1. rock-salt scandium bismuthide: DFT (LDA) average DOS within approximately ±0.2 eV of the Fermi level 0.198 states/eV per atom, ⟨vF⟩ 6.553 10⁵ m/s
2. MgAg2Al [Fm-3m, no. 225]: PET-OMAD-S (machine-learned potential) E_f -0.2 eV per atom
3. zinc-blende lead sulfide: rev-vdW-DF2 energy relative to the rock-salt phase 275.1 meV per atom
4. LiPtCoF6 [Cc, no. 9]: PBE+U volume 12 A^3/atom
5. GeS2 (germanium disulfide) [Ibam, no. 72], under biaxial strain of -1.2% in the (001) plane: HSE06+D3(BJ) calculated electronic band gap 3.0 eV [experiment: unstrained GeS2 (amorphous): optical gap = 3.15 eV]
6. Sc2AlAs3 [P-6m2, no. 187]: vdW-DF-cx average DOS within approximately ±0.2 eV of the Fermi level 0.187 states/eV per atom
7. Cu5Ta3 [P-6m2]: DFT-PBEsol average DOS within approximately ±0.2 eV of the Fermi level 0.979 states/eV per atom
8. Al6N5P [Cm, no. 8], under biaxial strain of -2% in the (001) plane: DFT-PBE strain energy 9.513 meV per atom, mean in-plane stress σ∥ (positive = tensile) -6.402 GPa
9. ScNbO4 (scandium niobate) [Cmmm, no. 65], shear strain of +2.4% between the [100] and [001] directions: DFT-PBE calculated electronic band gap 2.1 eV [experiment: unstrained ScNbO4 (monoclinic wolframite-type, P2/c): band gap = 4.8 eV (powder, UV-vis diffuse reflectance)]
10. B2 ErZn, uniaxial [110] strain of -1%: r2SCAN+D4 net magnetization 1.4 Bohr magnetons per atom
11. Na6CS [Pmmm, no. 47]: WC calculated electronic band gap 0.0 eV
12. PbHgS2 [R3m]: HSE06@PBE calculated electronic band gap 1.5 eV
13. L12 PdCu3, under biaxial strain of +2% in the (001) plane: DFT (r2SCAN) lowest Γ-point phonon frequency excluding acoustic modes (imaginary reported as negative) 143.3 cm-1
14. Sc3InN4 [Pmmm, no. 47]: DFT (LDA) (remark: doubtful: it includes the strain energy of another functional's geometry) E_f -1.9 eV per atom
15. In3P2As [Cc], +0.5% uniaxial strain along [001]: DFT-PBEsol a 7.281 Å, b 12.59 Å, unit-cell edge length c 7.312 Å, density 5.067 g/cm³, ⟨dNN⟩ 2.559 Å, minimum first-shell distance around In 2.543 Å
16. SnGe [F-43m], at 1.5 GPa: PET-OMat-S (machine-learned potential) volume 29 A^3/atom
17. Co4Al3Si [R3], +1.6% biaxial strain in the (0001) plane, other dimensions held: DFT-PBE average DOS within approximately ±0.2 eV of the Fermi level 0.775 states/eV per atom, spin polarisation of the electronic states near the Fermi level -5.57 %, largest local magnetic moment (spin contribution) 0.517 μ_B, strain energy 6.767 meV per atom, mean in-plane stress σ∥ (positive = tensile) 5.831 GPa
18. SnGeO3 [Cm, no. 8]: MACE-MPA-0 (machine-learned potential) volume 15 A^3/atom
19. AgInSn [Cm, no. 8], under biaxial strain of -1% in the (010) plane: PET-MAD-S 1.6 (machine-learned potential) (remark: doubtful) volume 23 A^3/atom
20. SbGaNAs [P3m1]: DFT-PBEsol average DOS within approximately ±0.2 eV of the Fermi level 0.325 states/eV per atom
21. Co2PdNi [Pmmm, no. 47]: DFT-PBE net magnetization 1.2 Bohr magnetons per atom
22. KAg2AsO4 [I-42m]: HSE06@PBE calculated minimum vertical band gap 2.632 eV
23. InGaAs2 [P3m1, no. 156]: DFT-PBEsol (remark: doubtful) arithmetic mean of the Voigt and Reuss shear moduli 29.68 GPa, E_VRH 76.50 GPa, elastic stiffness coefficient c11 99.52 GPa, elastic stiffness coefficient c12 46.09 GPa, elastic stiffness coefficient c13 30.76 GPa, elastic stiffness coefficient c33 129.4 GPa
24. Mg2CoV2O8 [Cmce, no. 64]: PBE+U largest local magnetic moment (spin contribution) 2.700 μ_B